When TiCu$_3$ (P4/mmm) is calculated with BEEF-vdW, the formation energy per atom is -0.01 eV/atom.

When Ge₆SSeTe₄ (P3m1, trigonal) is calculated with rVV10, the formation energy per atom is -0.18 eV/atom.

When AgIn$_5$ (P$\bar{6}$2m) is calculated with hybrid DFT (HSE06) (remark: doubtful: it relaxed to a cell whose proportions differ from the given one's by over 8%), the formation energy per atom is 0.04 eV/atom.

When Mn$_2$Co (P$\bar{3}$m1) is calculated with SevenNet-l3i5 (machine-learned potential) (remark: doubtful), the formation energy per atom is 0.04 eV/atom.

When FePdP (P4/nmm) is calculated with hybrid DFT (HSE06) (remark: doubtful), the formation energy per atom is -0.37 eV/atom.

When Cs$_2$KAt$_3$ (P$\bar{3}$m1) is calculated with r2SCAN+SOC, the formation energy per atom is -1.46 eV/atom.

When Ni2CuAl (Pmmm) is calculated with DFT (PBEsol), the formation energy per atom is -0.37 eV/atom. Experimentally, Ni2CuAl (alloy, Pm-3m) has a formation enthalpy of -155.6 kJ/mol, or -0.4032 eV/atom (high-temperature direct reaction calorimetry).

We ran PET-OMat-S (machine-learned potential) on Al$_2$AsBi (C222) and found that its formation energy per atom is -0.15 eV/atom.

When RuSn$_2$ (I4/mcm) is calculated with DFT (PBEsol), the formation energy per atom is -0.19 eV/atom.

We ran SG4 on SrMgPdSi$_2$ (I$\bar{4}$m2) and found that its formation energy per atom is -0.59 eV/atom.

When CaNi$_4$O$_8$ (R$\bar{3}$m) is calculated with DFT (PBEsol), the formation energy per atom is -1.19 eV/atom.

We ran vdW-DF-cx on AlZn3 (R-3m) and found that its formation energy per atom is 0.03 eV/atom.

We ran DFT (LDA) on CsRbLi$_2$Se$_2$ (P4mm) and found that its formation energy per atom is -1.26 eV/atom.

When SSe$_2$ (P4$_1$2$_1$2) is calculated with DFT (PBEsol), the formation energy per atom is 0.24 eV/atom.

When ordered Sr$_{0.75}$Ca$_{0.25}$O (Cmmm) is calculated with DFT (PBEsol), the formation energy per atom is -2.84 eV/atom.

We ran HSE06+D3(BJ) on SbBiTeSe$_2$ (Cm) (remark: doubtful: it includes the strain energy of another functional's geometry) and found that its formation energy per atom is -0.25 eV/atom.